First-principles data

When hexagonal Fe₂BP₃O₁₂ [No. 176] is calculated with vdW-DF3-opt2, the length of lattice vector a is 8.018 angstrom and the c lattice constant is 7.447 angstrom. Measurements on it find a = 8.035, c = 7.416 Å (293 K, diffraction).